First-principles data

According to a learned potential, on a structure that the potential relaxed and DFT didn't, trigonal K4MoO4Te2 (P3m1) has a volume by a learned potential, on a structure that it relaxed and DFT didn't of 27.62 Å³ per atom, a formation energy by a learned potential, on a structure that it relaxed and DFT didn't of -1.714 eV per atom and an energy above rivals by a learned potential, on a structure that it relaxed and DFT didn't of 62 meV per atom.
At the a learned potential, on a structure that the potential relaxed and DFT didn't level, orthorhombic MoAlB3 (Cmcm) shows a volume by a learned potential, on a structure that it relaxed and DFT didn't of 9.06 Å³ per atom, a formation energy by a learned potential, on a structure that it relaxed and DFT didn't of -0.177 eV per atom and an energy above rivals by a learned potential, on a structure that it relaxed and DFT didn't of 106 meV per atom.
At the a learned potential, on a structure that the potential relaxed and DFT didn't level, Ca3Be3W2O12 (Ia-3d) shows a volume by a learned potential, on a structure that it relaxed and DFT didn't of 10.40 Å³ per atom, a formation energy by a learned potential, on a structure that it relaxed and DFT didn't of -2.935 eV per atom and an energy above rivals by a learned potential, on a structure that it relaxed and DFT didn't of 56 meV per atom.
According to a learned potential, on a structure that the potential relaxed and DFT didn't, orthorhombic SrNiZnSi (Cmcm) has a volume by a learned potential, on a structure that it relaxed and DFT didn't of 19.36 Å³ per atom, a formation energy by a learned potential, on a structure that it relaxed and DFT didn't of -0.407 eV per atom and an energy above rivals by a learned potential, on a structure that it relaxed and DFT didn't of 39 meV per atom.
At the a learned potential, on a structure that the potential relaxed and DFT didn't level, monoclinic Rb2W4O13 (P2) shows a volume by a learned potential, on a structure that it relaxed and DFT didn't of 15.19 Å³ per atom, a formation energy by a learned potential, on a structure that it relaxed and DFT didn't of -2.293 eV per atom and an energy above rivals by a learned potential, on a structure that it relaxed and DFT didn't of 12 meV per atom.
According to a learned potential, on a structure that the potential relaxed and DFT didn't, SrPt2Sn3 (P6/mmm) has a volume by a learned potential, on a structure that it relaxed and DFT didn't of 22.88 Å³ per atom, a formation energy by a learned potential, on a structure that it relaxed and DFT didn't of -0.487 eV per atom and an energy above rivals by a learned potential, on a structure that it relaxed and DFT didn't of 234 meV per atom.
According to a learned potential, on a structure that the potential relaxed and DFT didn't, trigonal PdCTe (P-3m1) has a volume by a learned potential, on a structure that it relaxed and DFT didn't of 18.24 Å³ per atom, a formation energy by a learned potential, on a structure that it relaxed and DFT didn't of -0.188 eV per atom and an energy above rivals by a learned potential, on a structure that it relaxed and DFT didn't of 74 meV per atom.
According to a learned potential, on a structure that the potential relaxed and DFT didn't, tetragonal Ba3Cd26P6 (P4/mmm) has a volume by a learned potential, on a structure that it relaxed and DFT didn't of 22.37 Å³ per atom, a formation energy by a learned potential, on a structure that it relaxed and DFT didn't of -0.240 eV per atom and an energy above rivals by a learned potential, on a structure that it relaxed and DFT didn't of 68 meV per atom.
At the a learned potential, on a structure that the potential relaxed and DFT didn't level, cubic BAsO4 (boron arsenate) (I-43d) shows a volume by a learned potential, on a structure that it relaxed and DFT didn't of 12.02 Å³ per atom, a formation energy by a learned potential, on a structure that it relaxed and DFT didn't of -1.889 eV per atom and an energy above rivals by a learned potential, on a structure that it relaxed and DFT didn't of 82 meV per atom. Measurements on BAsO4 (P3121) find a volume of 10.25 Å³/atom (diffraction).
According to a learned potential, on a structure that the potential relaxed and DFT didn't, monoclinic Na2SO4 (sodium sulphate) (Pc) has a volume by a learned potential, on a structure that it relaxed and DFT didn't of 15.41 Å³ per atom, a formation energy by a learned potential, on a structure that it relaxed and DFT didn't of -2.009 eV per atom and an energy above rivals by a learned potential, on a structure that it relaxed and DFT didn't of 69 meV per atom. In experiments on Na2SO4 (Cmcm), the volume is 12.57 Å³/atom (diffraction). In experiments on Na2SO4 (thenardite, Fddd), the formation enthalpy is -1387 kJ/mol.
According to a learned potential, on a structure that the potential relaxed and DFT didn't, CuZnSn3P5 (P1) has a volume by a learned potential, on a structure that it relaxed and DFT didn't of 22.35 Å³ per atom, a formation energy by a learned potential, on a structure that it relaxed and DFT didn't of -0.152 eV per atom and an energy above rivals by a learned potential, on a structure that it relaxed and DFT didn't of 14 meV per atom.
According to a learned potential, on a structure that the potential relaxed and DFT didn't, monoclinic Sc5MgRuRh (Cm) has a volume by a learned potential, on a structure that it relaxed and DFT didn't of 20.28 Å³ per atom, a formation energy by a learned potential, on a structure that it relaxed and DFT didn't of -0.399 eV per atom and an energy above rivals by a learned potential, on a structure that it relaxed and DFT didn't of 66 meV per atom.
At the a learned potential, on a structure that the potential relaxed and DFT didn't level, tetragonal Y2IrH2 (I4/mmm) shows a volume by a learned potential, on a structure that it relaxed and DFT didn't of 14.65 Å³ per atom, a formation energy by a learned potential, on a structure that it relaxed and DFT didn't of -0.778 eV per atom and an energy above rivals by a learned potential, on a structure that it relaxed and DFT didn't of 20 meV per atom.
According to a learned potential, on a structure that the potential relaxed and DFT didn't, orthorhombic Ta3O7F (Cmmm) has a volume by a learned potential, on a structure that it relaxed and DFT didn't of 12.05 Å³ per atom, a formation energy by a learned potential, on a structure that it relaxed and DFT didn't of -3.082 eV per atom and an energy above rivals by a learned potential, on a structure that it relaxed and DFT didn't of 62 meV per atom.
According to a learned potential, on a structure that the potential relaxed and DFT didn't, hexagonal La2Cd (P6_3/mmc) has a volume by a learned potential, on a structure that it relaxed and DFT didn't of 31.56 Å³ per atom, a formation energy by a learned potential, on a structure that it relaxed and DFT didn't of -0.185 eV per atom and an energy above rivals by a learned potential, on a structure that it relaxed and DFT didn't of 46 meV per atom.
According to a learned potential, on a structure that the potential relaxed and DFT didn't, rhombohedral Li2MgCl4 (R-3m) has a volume by a learned potential, on a structure that it relaxed and DFT didn't of 20.85 Å³ per atom, a formation energy by a learned potential, on a structure that it relaxed and DFT didn't of -2.116 eV per atom and an energy above rivals by a learned potential, on a structure that it relaxed and DFT didn't of 60 meV per atom.